Calculated properties

aluminum nitride [F-43m], (111)-plane biaxial strain: +2% by PW91 => static dielectric constant ε0 8.9 [lab value: AlN (F-43m): static permittivity 8.07 (film, from the ellipsometric dielectric function)]